Computed values

ordered Al$_{1.5}$Ga$_{0.5}$CO (No. 42), under uniaxial strain of -1.6% in the [010] direction by SCAN+rVV10 → calculated E$_{g}$ (direct) 1.626 eV
titanium zinc cobalt nitride Ti$_{4}$ZnCoN$_{2}$ (No. 38), ε$_{biax}$ = +2.4% in the (010) plane, all other strains zero by HSE06 → calculated energy gap 0.00 eV
barium cadmium magnesium telluride BaCdMgTe$_{3}$ (No. 63) by PET-MAD-S 1.6 (machine-learned potential) (remark: without LO-TO splitting) → highest optical phonon frequency at Γ 278 cm⁻¹
CaNi2Cd (R-3m) by MACE-MPA-0 (machine-learned potential) → shear modulus (VRH average) 19.59 GPa, Hill-averaged Young's modulus 52.13 GPa, c$_{11}$ 118.7 GPa, c$_{12}$ 77.24 GPa, c$_{13}$ 19.67 GPa, c$_{33}$ 55.01 GPa
half-Heusler MgPtSb (F-43m) by MS1 → V/N 20.6 Å³/atom
Ga$_{3}$AlNP$_{3}$ (No. 25) by r²SCAN → calculated energy gap 1.12 eV
BaH$_{2}$CdO$_{2}$Cl$_{2}$ (No. 156) by HSE06 → calculated energy gap 4.36 eV
Al$_{3}$BP$_{3}$As (No. 25) by GFN1-xTB (tight binding) → shear modulus (VRH average) 39.62 GPa, Hill-averaged Young's modulus 102.3 GPa, Poisson's ratio (Voigt–Reuss–Hill average) 0.290, estimated Vickers hardness (empirical correlation) 5.983 GPa, isotropic aggregate V$_{P}$ 6.856 km/s, S-wave velocity of the polycrystalline material 3.726 km/s
HfSe$_{2}$Cl$_{2}$ (No. 2) by optB88-vdW (remark: doubtful) → hole effective mass m$_{h}$* harmonically averaged over directions 2.168 m₀
barium titanium platinum oxide Ba$_{2}$TiPtO$_{6}$ (No. 225) by r²SCAN → E$_{f}$ -2.60 eV atom⁻¹
magnesium cadmium zinc sulfide Mg$_{2}$CdZn$_{3}$S$_{6}$ (No. 156) by MACE-MPA-0+D3(BJ) (machine-learned potential) → V/N 21.4 Å³/atom
Eu-Pt-Pd compound Eu$_{4}$PtPd (No. 12) by r²SCAN → isotropic aggregate V$_{P}$ 1.984 km/s, S-wave velocity of the polycrystalline material 1.037 km/s, Debye temperature Θ$_{D}$ from the average sound velocity 105.9 K
K3P (P63/mmc), +2.4% biaxial strain in the (0001) plane by GGA-PBEsol → calculated energy gap 0.21 eV
ordered SnSSe$_{0.5}$Te$_{0.5}$ (No. 156) by LDA → lowest optical-branch frequency at the BZ center (negative for an imaginary mode) 27.68 cm⁻¹
ordered Ge$_{0.375}$Si$_{0.625}$ (No. 160), under uniaxial strain of +1.6% in the [0001] direction by LDA → strain energy 2.833 meV atom⁻¹, uniaxial stress (+ tensile, − compressive) 2.779 GPa
lutetium copper oxide LuCuO$_{2}$ (No. 166) by MACE-MPA-0 (machine-learned potential) → shear modulus (VRH average) 42.59 GPa, Hill-averaged Young's modulus 115.2 GPa, c$_{11}$ 198.0 GPa, c$_{12}$ 71.83 GPa, c$_{13}$ 92.80 GPa, c$_{33}$ 280.9 GPa
hcp Co (P63/mmc), +1% uniaxial strain along [1-100] by HSE06 (remark: doubtful: the cell isn't fully relaxed) → density of electronic states g(E) within roughly 0.2 eV on either side of the Fermi level 0.566 states/eV per atom, spin polarization near the Fermi level -63.44 %, highest spin moment of any atom 2.235 μB, strain energy -12.12 meV atom⁻¹, uniaxial stress (+ tensile, − compressive) 0.365 GPa [experiment: unstrained Co (P63/mmc): ordered moment 1.71 μB (powder, for Co)]
CuGaSn (F-43m) by GGA-PBEsol → density of electronic states g(E) within roughly 0.2 eV on either side of the Fermi level 0.359 states/eV per atom, average Fermi velocity 11.65 10⁵ m/s, shear modulus (VRH average) 22.23 GPa, Hill-averaged Young's modulus 61.00 GPa, c$_{11}$ 111.4 GPa, c$_{12}$ 63.47 GPa
Zn$_{6}$SeS$_{5}$ (No. 189) by GGA-PBEsol → V/N 16.4 Å³/atom
ordered In$_{0.75}$Ga$_{0.25}$Se (No. 160), under uniaxial strain of +0.8% in the [11$\bar{2}$0] direction by rVV10 → V/N 29.5 Å³/atom
beta-ZrSi (Cmcm), +2.4% uniaxial strain along [010] by AM05 → density of electronic states g(E) within roughly 0.2 eV on either side of the Fermi level 0.284 states/eV per atom, average Fermi velocity 5.188 10⁵ m/s, strain energy 9.621 meV atom⁻¹, uniaxial stress (+ tensile, − compressive) 7.255 GPa
tetragonal Fe$_{2}$B (No. 140) by r2SCAN+rVV10 → E$_{f}$ -0.26 eV atom⁻¹ [experiment: formation enthalpy -71 kJ/mol]
Y2Tl2SSe3 (P3m1) by ωB97X → calculated E$_{g}$ (direct) 7.104 eV
BTe (Fmm2) by HSE06+D3(BJ) → calculated E$_{g}$ (direct) 3.153 eV